* NbTiPd2Cu2Al2 (P-4m2): DFT (r2SCAN) (remark: doubtful: two programs disagree under PBEsol) cell parameter along the c axis 6.320 Å
* Bi2O2Se (I4/mmm), uniaxial strain ∥ [100]: -1%: DFT (r2SCAN) cell parameter along the c axis 12.31 Å, theoretical density 9.473 g/cc, ⟨dNN⟩ 2.505 Å, minimum distance from O to its nearest neighbors 2.309 Å, longest O–X distance (X = first-shell neighbor) 2.321 Å, average lateral strain 0.314 %; vs experiment: unstrained Bi2O2Se (tetragonal layered, I4/mmm): a = 3.88, c = 12.16 Å
* La2Zn2PSbO2 (P4mm), uniaxial strain ∥ [100]: -1.5%: DFT (r2SCAN) cell parameter along the c axis 9.352 Å, theoretical density 6.276 g/cc, ⟨dNN⟩ 2.456 Å, minimum distance from La to its nearest neighbors 2.366 Å, longest La–X distance (X = first-shell neighbor) 2.398 Å, average lateral strain 0.387 %
* Sn3Si2C3 (Fmm2): DFT (r2SCAN) (remark: doubtful) cell parameter along the c axis 12.14 Å
* CaO4 (P2/m): rVV10 (remark: doubtful) cell parameter along the c axis 6.117 Å
* FrCs4HBr4 (I4/m), uniaxial strain ∥ [100]: +3%: hybrid DFT (HSE06) cell parameter along the c axis 7.237 Å, theoretical density 3.696 g/cc, ⟨dNN⟩ 3.527 Å, minimum distance from Cs to its nearest neighbors 3.409 Å, longest Cs–X distance (X = first-shell neighbor) 3.877 Å, average lateral strain -0.683 %
* CoPdCu2N (P4/mmm), ε_biax = -4.5% in the (001) plane: DFT (r2SCAN) (remark: doubtful) cell parameter along the c axis 3.858 Å, theoretical density 9.446 g/cc, longest N–X distance (X = first-shell neighbor) 1.929 Å
* Cd2TaAlB8 (P6/mmm): DFT (r2SCAN) (remark: doubtful) cell parameter along the c axis 15.03 Å, average nearest-neighbor distance at the 12-coordinate Cd site 2.789 Å